Computed values

| Crystal | Space group | System | Method | Remark | Result | lab value |
|---|---|---|---|---|---|---|
| Mn3Fe | P1 | (11-1) surface | r2SCAN | - | surface energy 1.85 J/m2 | - |
| RbLiSnO₂ | C2/m | - | HSE06 | - | calculated band gap 2.39 eV | - |
| C₆H₇NBrCl | Pca2₁ | - | r2SCAN+rVV10 | - | bulk modulus 16 GPa | - |
| AgAsO3 | P-1 | - | a search for surface states (r2SCAN+rVV10) | - | calculated part of the gap that surface states fill 0.04 eV; calculated reach of filled surface states into the gap 0.04 eV; calculated reach of empty surface states into the gap 0.00 eV | - |
| Sb₇(PF₆)F₃₄ | P1̄ | - | rev-vdW-DF2 | - | net magnetic moment 0.00 μB/atom | - |
| Mn₄Ir₇Ge₆ | Im3̄m | - | r2SCAN | - | formation energy -0.37 eV/atom | - |
| cubic perovskite BaNpO₃ | - | - | the Hubbard-I limit (on PBEsol, with multiplets scaled as the lanthanides' are) | - | f ion's valence in the Hubbard-I limit 4; energy to bring an electron from the filled bands into the f shell, in the Hubbard-I limit 1.6 eV | - |
| Rb₂TiSi₃O₉ | P6₃/m | - | r2SCAN | with most of the surface rearranged | elongation of the equilibrium shape 1.492; flatness of the equilibrium shape 1; share of the equilibrium shape on its main form of face 50 %; mean surface energy of the equilibrium shape 1.05 J/m²; formation energy of a 5 nm particle -2.852 eV per atom; sphericity of the equilibrium shape 0.92 | - |
| BiGeTe₃ | P3̄1m | - | HSEsol | - | net magnetic moment 0.00 μB/atom | - |
| BaCu₂Ga(112̄6) | R3̄m | - | r2SCAN+rVV10 | - | surface energy 0.99 J/m2 | - |
| gamma-Au5Zn8 | I-43m | - | r2SCAN | - | volume 15.5 Å³/atom | volume = 15.32 Å³/atom (diffraction) |
| Zr₄TiSiSb₂(210) | I4/mcm | - | r2SCAN | - | surface energy 1.66 J/m2 | - |
| TiCu2P | I41/amd | (112) surface | r2SCAN | - | work function 4.29 eV | - |
| AgIn₃As₂Te₂ | P4̄m2 | - | HSE06+D3 | - | calculated band gap 0.56 eV | - |
| Li2ZnSiO4 | Pc | - | HSE06 | - | calculated least direct gap 6.05 eV; density 3.47 g/cm³ | - |
| Ag₂InBSe₄ | I4̄ | - | r2SCAN | no self-trapped carrier was found | hole self-trapping energy 0.00 eV | - |
| MgZr₈(001) | Cmcm | - | r2SCAN | - | work function 4.10 eV | - |
| In4GeTe4 | I-4 | neutral Te vacancy, Te-rich | r2SCAN+rVV10 | - | formation energy 2.31 eV | - |
| Sc₂ZrOs₂Cd | P3̄m1 | - | r2SCAN | - | net magnetic moment 0.00 μB/atom | - |
| Ge₂As₂O₇ | C2/c | - | HSE06 | - | formation energy -1.43 eV/atom | - |
| NaCuTe₂(102) | P4/nmm | - | r2SCAN | - | surface energy 0.25 J/m2 | - |
| Fe2P-type Pd₂Ge | - | - | r2SCAN | - | volume 15.1 Å³/atom | - |
| Y₈MnSc₂₃O₄₈ | P1 | - | r2SCAN | - | density 4.24 g/cm³; energy above competing phases 43 meV/atom; cohesive energy 7.08 eV/atom | - |
| Al3AsTe3 | Cm | - | r2SCAN+rVV10 | - | shear modulus 27 GPa; Young's modulus 66 GPa | - |